{"formula": "monoclinic InSb3Se2Te4", "sg": "Cm", "xc": "PET-MAD-S 1.6 (machine-learned potential)", "lowest optical phonon at the zone centre (negative if imaginary) [cm⁻¹]": 36.68}
{"formula": "tetragonal Sr2CrVO6", "sg": "P4/mmm", "xc": "PET-OMat-S (machine-learned potential)", "remark": "not the ground state", "elastic constant C44 [GPa]": 100.5, "Poisson's ratio (Hill average)": 0.217, "longitudinal speed of sound in a polycrystal [km/s]": 7.279, "transverse speed of sound in a polycrystal [km/s]": 4.376, "elastic Debye temperature [K]": 631.3}
{"formula": "A15 V3Sn", "sg": "Pm-3n", "measured": "volume = 15.39 Å³/atom (diffraction)", "xc": "PBE", "volume [Å³/atom]": 15}
{"formula": "Ge3HfTi2O9", "sg": "P4mm", "xc": "PBE", "hole mass (harmonic mean over directions) [m_e]": 0.736}
{"formula": "tetragonal Ti4Co5Ni", "sg": "P4/mmm", "xc": "PBEsol", "lattice constant a [Å]": 2.982, "lattice constant c [Å]": 13.63, "density [g/cm³]": 7.467, "mean distance to the nearest neighbour [Å]": 2.484, "shortest distance from Co to its first shell of neighbours [Å]": 2.443, "longest distance from Co to its first shell of neighbours [Å]": 2.982}
{"formula": "rhombohedral ordered Ga0.5Al0.5P0.5Sb0.5", "sg": "R3m", "xc": "PET-OMat-S (machine-learned potential)", "elastic constant C44 [GPa]": 27.23}
{"formula": "monoclinic SnPtSe4", "sg": "C2/m", "case": "+2.4% equibiaxial strain in (100)", "xc": "LDA", "calculated band gap [eV]": 0.0}
{"formula": "rhombohedral ordered Mg0.5Cd0.25Zn0.25Se", "sg": "R-3m", "xc": "PBEsol", "remark": "doubtful", "hole mass (harmonic mean over directions) [m_e]": 0.604}